DD-PBE0 on HSE06 geometries gives the vacancy-tin pair (V_Ga–Sn_Ga) in hexagonal gallium mononitride (charge -1, spin 1/2, about C1 symmetry, nucleus: Ga with 4 N at 1.95 Å, 3.48 Å from the atom with the most spin) a ⁶⁹Ga quadrupolar coupling constant C_Q of 2.10 MHz and a spin density integrated over the atom's Voronoi cell of -0.001 electrons.

transition-state theory on optB88-vdW//r2SCAN+rVV10 predicts that the reaction Hf(NMe2)4 → C8H23HfN4* + H* (by C-H scission; Hf(NMe2)4 = tetrakis(dimethylamido)hafnium) at a full inhibitor layer of trimethoxy(propyl)silane (bound by Si(nPr)(OMe)3 → SiC5H13O2* + CH2O* + ½ H2; 2.0 per nm²) on bare W(110) (1.48 nm² cell, gas at 10 Pa) (remark: not checked against measurements; an unconfirmed saddle; the inhibitors move aside, over an unknown barrier; with estimated vibrations) has an Arrhenius activation energy referenced to the adsorbed state at 250 °C of 1.34 eV, a log10 of the rate constant from the adsorbed state in s⁻¹ at 250 °C of -4.4, a decadic logarithm of the reverse reaction rate constant, k in s⁻¹, at 250 °C of 5.8 and a log10 of the reactive sticking coefficient at 250 °C of -14.1.

r2SCAN+rVV10 gives single Ta atom on freestanding pristine monolayer MoSe2 in the 1H phase (remark: not checked against measurements; the top is a crossing of two electronic states; a trap on the path costs more to leave; the highest hop lies on one face, not in the crossing) an energy barrier for passing through the monolayer from the landing site of 0.39 eV.

HSE06 predicts that O vacancy in the vicinity of the a-InGaZnO4/a-SiO2 interface (with the Fermi level at the a-InGaZnO4 VBM and O2 molecules as reference state, 4.2 Å into a-InGaZnO4 from interface 1, bonds to 1 gallium and 2 indium) (remark: one site in one model; not checked against measurements) has a formation energy of the defect with charge q = +1 of 1.05 eV.

PBEsol on r2SCAN geometries predicts that Cl on O's site (2.3 Å into the amorphous HfO2 from the electrode's outer plane; nearest its centre are Cl at 0.0 Å, Ti at 2.4 Å and Hf at 2.8 Å) in a stack of amorphous HfO2 sandwiched between TiN(001) electrodes with 5.2 additional O atoms/nm² (remark: atoms' shifts narrowly missed their lab check; one small model of the interface; the stack has a lower, rebuilt form) has an initial-state contribution to the defect-induced O 1s binding-energy shift ΔE_B of an individual atom 3.0 Å from the defect center (algebraically higher of 2 distinct shifts at that distance) of 0.09 eV, a mean defect-induced chemical shift of the oxygen 1s binding energy (initial state, 2 atoms, lower-valued of 2 environments at 3.1 Å from the defect centre) of -0.01 eV, an initial-state contribution to the defect-induced O 1s binding-energy shift ΔE_B of an individual atom 3.1 Å from the defect center (algebraically higher of 2 distinct shifts at that distance) of 0.06 eV, an initial-state contribution to the defect-induced N 1s binding-energy shift ΔE_B, averaged over 4 atoms at a distance of 3.2 Å from the defect center of 0.11 eV, an initial-state ΔBE(O 1s) due to the defect (single atom, lower ΔBE of 2 site types 3.4 Å from defect center) of 0.04 eV and an initial-state contribution to the defect-induced O 1s binding-energy shift ΔE_B of an individual atom 3.4 Å from the defect center (algebraically higher of 2 distinct shifts at that distance) of 0.11 eV.

r2SCAN+rVV10 predicts that a 4-layer stack of MoS2 in AbA CaC AcA CbC stacking (sites lettered from the bottom, anions in capitals) has a cell parameter a (kept at the isolated-layer value) of 3.171 angstrom.

scalar-relativistic LDA gives a neutral Ga atom interacting with a neutral W atom in vacuum (lowest-energy state found, classical scattering from the repulsive branch, as a function of c.m. collision energy) (remark: not checked against measurements) a transport cross section at 100 eV of 4.43 Å², a transport cross section at 300 eV of 2.86 Å², a transport cross section at 1000 eV of 1.63 Å² and a transport cross section at 3000 eV of 0.923 Å².

transition-state theory on HSE06-D3(BJ)//r2SCAN+rVV10 predicts that the reaction O-H* + AlMe2(OiPr) → O-AlMe2* + iPrOH (AlMe2(OiPr) = isopropoxodimethylaluminium) on methylated amorphous SiO2 (a model of SiOCH), with 2.8 Si-CH3 and 1.4 OH per nm² (1.45 nm² cell, gas at 10 Pa) (remark: r2SCAN+rVV10 missed its lab check on sticking probabilities; an upper limit; no saddle was found; one patch of a glass that a learned potential made; the slab may have a lower form) has a log10 of the reactive sticking coefficient at 250 °C of 0.0.

PBEsol ΔSCF on r2SCAN+rVV10 geometries gives a Cl atom (bonded to Si of the surface; one of 2 alike) of reacted Cl2 (split into 2 × Cl (on Si)) on clean Si(100)-p(2×2) with buckled dimers (coverage = 0.85/nm2) (remark: not checked against measurements; other products may be lower) a Cl 2p3/2 BE shift (reference: Cl attached to Cl in Cl2 vapor) of -3.99 eV.

r2SCAN+rVV10 predicts that Hf0.5Zr0.5O2 (polar orthorhombic Pca2₁) doped with Y on 6.25% of the cation sublattice and charge-balanced by vacancies on 1.56% of O sites ((111) film, +2% biaxial strain, Hf15Zr15Y2O63 SQS cell, homogeneous polarization switching via the tetragonal phase) (remark: this method missed its lab check; real films switch at far lower fields) has an intrinsic coercive field from the maximum slope of the switching path, forward of 7.5 MV/cm and a homogeneous-switching coercive field from the path's steepest slope, backward of 6.8 MV/cm.

PBE0-D3(BJ)//ωB97X-D3(BJ) predicts that the gas-phase dissociative ionization e⁻ + BCl2(NMe3) → BCl(NMe3) + Cl⁺ + 2 e⁻ (remark: not checked against measurements) has an E_th (thermochemical, 0 K) of 17.58 eV.

PBEsol on r2SCAN+rVV10 geometries predicts that a freestanding (101)-oriented ZrO2 thin film 8 cation layers thick, cut from the ferroelectric orthorhombic Pca2_1 phase (polar axis [001], (1×2) surface cell of 74 Å² with 3 × (OH⁻ adsorbed on the P+ surface, H⁺ on the P− surface)) (remark: not checked against measurements) has a total energy of the corresponding bulk phase relative to the bulk m-phase (P21/c) of 52.3 meV per cation.

r2SCAN on r2SCAN+rVV10 geometries predicts that a surface N atom (bonded to H and Si, and to 2 B of the adsorbate; donating an H bond to N; level with the adsorbate-free surface's top heavy atom) beside the adsorbed product of the step N-H* + B2H6 → N-B2H5* + H2 on Si3N4(0001) (β phase, NH2: 6.0 nm⁻², NH: 6.0 nm⁻²) (coverage = 0.67/nm2) (remark: the product may have lower forms) has a ground-state Bader charge of N of -2.06 e and a Bader charge on core-ionised N, counting the hole's positive charge of -1.65 e.

HSE06 on r2SCAN+rVV10 geometries predicts that Yb-doped tetragonal (P42/nmc) HfO2 with Yb on 6.25% of cation sites and compensating vacancies on 1.56% of O sites (stress-free, Hf30Yb2O63 SQS supercell, one configuration) (remark: not checked against measurements; 4f levels left out) has an E_HOMO − E_HOMO(polar Pca2_1 phase), anion-aligned of -0.09 eV and a CBM relative to the polar Pca21 phase's CBM, anion-aligned of 1 eV.

r2SCAN predicts that an O vacancy holding one H in amorphous In-Ga-Zn oxide (In:Ga:Zn = 3:2:1) (mean over sites) (remark: a learned potential made the glass; not checked against measurements) has a ΔE_fill per H from H2 gas, empty vacancy q = 0, filled vacancy q = +1, E_F at CBM (negative = energetically favourable) of -0.67 eV and a ΔE_fill per H from H2 gas, empty vacancy q = +2, filled vacancy q = +1, E_F at CBM (negative = energetically favourable) of -0.09 eV.

DD-r2SCAN gives gallium-site chromium in monoclinic indium gallium zinc oxide [P2/m] (cation-ordered cell, M = 2 μB at charge +1, M = 3 μB at charge 0) (remark: such barriers missed their lab check, and real ones can be far lower) a classical barrier for electron capture at charge state +1 (configuration-coordinate diagram) of 0.02 eV, a Marcus barrier height for electron trapping at the defect with charge +1 of 0.03 eV, a classical hole-capture energy barrier from the crossing of the configuration-coordinate curves, initial charge 0 of 0.16 eV and a hole capture barrier from Marcus theory (initial charge state 0) of 0.11 eV.

harmonic transition-state theory on optB88-vdW//rev-vdW-DF2 gives the reaction Ru(CH3)Cp(CO)* → Ru(CH3)(Cp)* + CO* on Ru(0001) (remark: the same calculation in rev-vdW-DF2 missed its lab check on barriers) a log10(k_f/s⁻¹) at 200 °C of 11.9, a log10(k_f/s⁻¹) at 300 °C of 12.2, a log10(k_f/s⁻¹) at 400 °C of 12.4 and a log10(k_rev/s⁻¹) at 300 °C, per site at unit coverages of 7.2.

r2SCAN gives an O atom (bonded to 3 In and 1 Zn; 2.40 Å from the defect) at interstitial H (charge -1; as H on metal; nearest metals Zn at 1.6 Å, Zn at 1.7 Å, In at 2.7 Å, In at 3.4 Å and Ga at 3.6 Å) in In-Ga-Zn oxide (amorphous, 5:1:6 metal atomic ratio) (remark: not checked against measurements; a learned potential made the glass; usually not the lowest form at this charge; includes a lasting rearrangement of the glass; without the cell's charged background, about 0.2 eV higher per unit of positive charge; with the core hole its sign may differ) a ΔE_B(O 1s, initial state) with respect to the pristine-film O average of -0.13 eV and an initial-state contribution to the O 1s binding energy shift, referenced to the same atom with no defect present of -0.50 eV.

harmonic transition-state theory on r2SCAN+rVV10//rev-vdW-DF2 predicts that the reaction Ti(N(CH3)2)4* → Ti(CH3NCH2)(N(CH3)2)3* + H* on Si-terminated C54-TiSi2(111) (remark: the same calculation in rev-vdW-DF2 missed its lab check on barriers; the barrier may be too low, as DFT didn't follow the whole path) has a log10(k_f/s⁻¹) at 200 °C of -0.4, a log10(k_f/s⁻¹) at 300 °C of 1.8, a log10(k_f/s⁻¹) at 400 °C of 3.3, a log10(k_rev/s⁻¹) at 300 °C, per site at unit coverages of 4.0 and a log10 of the reactive sticking coefficient at 300 °C of -4.0.

RPBE gives SrGe2 [P-3m1] a lattice parameter along the a axis of 4.213 angstrom and a unit cell dimension c of 5.265 angstrom. In the lab, it shows a = 4.104, c = 5.165 Å (experimental value quoted from Evers et al.).

HSE06 on r2SCAN geometries predicts that a Ga atom (bonded to 4 O; 3.57 Å from the defect) at interstitial H (charge -1; as H on metal; nearest metals Zn at 1.5 Å, Ga at 2.1 Å, In at 3.3 Å, Zn at 3.4 Å and Ga at 3.5 Å) in In-Ga-Zn oxide (amorphous, 1:2:1 metal atomic ratio) (remark: such values missed their lab check; a learned potential made the glass; usually not the lowest form at this charge; includes a lasting rearrangement of the glass) has a C_Q (e²qQ/h) of ⁷¹Ga of -27.2 MHz.

rev-vdW-DF2 on r2SCAN+rVV10 geometries predicts that Ti adatom on a free-standing 1H-MoS2 monolayer containing a single top-layer S vacancy (remark: the same calculation in r2SCAN+rVV10 missed its lab check) has a depth of the deepest binding site below the free-atom energy (positive if bound) of 5.57 eV and an energy of the most strongly bound site measured from the adatom state on the pristine sheet of -2.85 eV.

TASK on r2SCAN+rVV10 geometries gives WS2 (2H polytype, P63/mmc) containing 3.7×10²⁰ Cl atoms per cm³ on 1% of its S lattice sites (bulk layered material, ordered neutral dopants, lattice constants fixed at pristine r2SCAN+rVV10 values, SOC neglected) (remark: not checked against measurements; its carriers are neither clearly free nor bound) a calculated average majority-spin in-gap impurity band energy relative to the VBM of 1.31 eV, a calculated lowest energy of the dopant-induced majority-spin band in the gap, referenced to the top of the valence band of 1.23 eV, a calculated top of the majority-spin in-gap impurity band relative to the VBM of 1.36 eV, an occupied fraction of the impurity-derived majority-spin gap states of 47 %, a proportion of the impurity-induced majority-spin gap states residing on chlorine of 7 % and a contribution of the atoms neighboring Cl to the majority-spin in-gap impurity band of 50 %.

LDA gives a rutile cell of 8 TiO2 formula units in which 1 Al and 1 Ta occupy Ti sites (most stable ordering identified (Cm), optimized at zero stress, undistorted rutile axes labeled so that a ≤ b) (remark: the same calculation in r2SCAN+rVV10 missed its lab check; the cell is polar, so this may be a frozen ferroelectric's response; undoped rutile TiO2 comes out much too soft) a soft-mode frequency ω_s in the a direction of 115 cm^-1, a frequency of the b-polarised soft phonon of 115 cm^-1, a soft-mode wavenumber along c of 115 cm^-1, a soft-mode share of the a-axis lattice permittivity of 0.31, a relative weight of the soft mode in the phonon part of the permittivity (E ∥ b) of 0.31 and a c-axis soft-mode contribution normalized to the c-axis ionic dielectric constant of 0.10.

r2SCAN+rVV10//rev-vdW-DF2 gives CH3OH* → CH3O* + H* on Mo(110) precovered with 7.1 F/nm² (1.12 nm² surface supercell) (remark: the same calculation in rev-vdW-DF2 missed its lab check on clean surfaces' barriers; the barrier may be too high, as the path starts above the reactants' lowest state; the layer rearranges into a higher form than its reference, and a lower one may exist; any barrier to entering the layer is left out) a transition-state energy referenced to the vapor-phase reactant of -0.49 eV.

PBE0-D3(BJ)//ωB97X-D3(BJ) predicts that gaseous RuCpH(CO) (name: carbonyl(cyclopentadienyl)hydridoruthenium) (remark: not checked against measurements) has an ionisation energy (vertical) of 7.62 eV, an adiabatic ionization energy (AIE) of 7.23 eV, an electron affinity at the fixed neutral geometry of 1.10 eV, an adiabatic electron affinity E_ea of 1.46 eV and an anion vertical detachment energy of 1.80 eV.

r2SCAN-D4//ωB97X-D3(BJ) gives the gas-phase dissociative ionization e⁻ + SbOCl2 → SbOCl⁺ + Cl + 2 e⁻ (remark: not checked against measurements) an E_th (thermochemical, 0 K) of 11.77 eV.

r2SCAN+rVV10//rev-vdW-DF2 gives the reaction 1/2 [NiCl2]2(g) + 5/4 Si2H6(g) → NiSi2(s) + 1/2 SiCl4(g) + 15/4 H2(g) (remark: this method missed its lab check, putting depositions too far uphill) a ΔE_elec of reaction of -3.77 eV, a ΔG at 200 °C with each gas at 1 bar of -4.79 eV, a ΔG at 300 °C with each gas at 1 bar of -4.97 eV and a ΔG at 400 °C with each gas at 1 bar of -5.17 eV.

transition-state theory on rev-vdW-DF2//r2SCAN+rVV10 predicts that the reaction O-H* + MoF6 → O-MoF5* + HF at a full inhibitor layer of butylphosphonic acid (bound by BuPO3H2 + OH* → PC4H10O3* + H2O; 5.4 per nm²) on amorphous Al2O3 with 7.2×10¹⁴ OH/cm² (1.11 nm² slab cell, gas phase at 10 Pa) (remark: not checked against measurements; from a constrained structure, not a true saddle; one patch of a glass that a learned potential made; the reference layer relaxed to a lower form; the slab has a lower form; with estimated vibrations) has a log10 of the rate constant from the adsorbed state in s⁻¹ at 400 °C of -30.0.

r2SCAN+rVV10 predicts that a vacant O site near the boundary between HfO2/SiO2 and a Si0.75Ge0.25(001) layer constrained to the in-plane Si lattice constant (2.6 Å into the amorphous SiO2 from interface 1, the upper (001) face of Si0.75Ge0.25 against SiO2, total charge 0, reaction: among the atoms of Si-Si + H2, a step that breaks H-H and forms Hf-O, Si-H and Si-H) (remark: one path at one site in one model; a more direct path may be much lower; not checked against measurements) has an activation energy for the reverse reaction, E_a,r of 3.81 eV.

r2SCAN + SOC + Boltzmann transport with a constant mean free path predicts that Lu3Ni7B2 [P63/mmc] (r2SCAN structure) (remark: the same calculation in r2SCAN missed its lab check) has an apparent charge-carrier density from the modulus of the mean Hall constant at 295 K of 2.52 ×10²² cm⁻³ and a Hall mobility at 295 K normalized to a 1 nm mean free path of 1.33 cm2/V·s.

ωB97M-V//PBE0-D3(BJ) gives the gas-phase reaction Nb((CH3)3CN)(N(CH3)2)3 → Nb((CH3)3CN)(CH3NCH2)(N(CH3)2) + HN(CH3)2 (remark: this method missed its lab check on main-group barriers; the saddle lies below the separated products) an activation enthalpy at 298 K (one step) of 147.1 kJ/mol.